Calculated properties

[rev-vdW-DF2] CdI2-type silicon(IV) sulfide [P-3m1], +2.25% uniaxial strain along [11-20]: cell volume per atom = 18.5 A^3/atom [experimental value: unstrained SiS2 (I-42d): volume 21.34 Å³/atom (diffraction)]
[hybrid DFT (HSE06)] Fr2PI4Br [I4mm]: formation enthalpy = -0.98 eV per atom
[CAM-B3LYP] Pb5S3Se2 [R-3m], -4.5% uniaxial strain along [0001], other dimensions held: calculated energy band gap = 2.72 eV
[DFT (r2SCAN)] VAlO3 [R-3]: formation enthalpy = -2.94 eV per atom
[PBE0+SOC] zinc metasilicate [Amm2]: calculated energy band gap = 5.62 eV
[hybrid DFT (HSE06)] Zn6PbS6Se [R3m]: calculated energy band gap = 0.67 eV
[DFT (PBEsol)] MnNi4Ga3 [R-3m]: lowest q = 0 optical phonon frequency ν_opt (minus sign if imaginary) = 81.63 cm^-1
[DFT (r2SCAN)] Ta3NbC2 [Pm]: electronic DOS in a window of about ±0.2 eV centered on the Fermi energy = 0.244 states/eV per atom, direction-averaged Drude plasma frequency = 3.571 eV, ρ_0λ averaged over transport directions = 23.39 10⁻¹⁶ Ω m²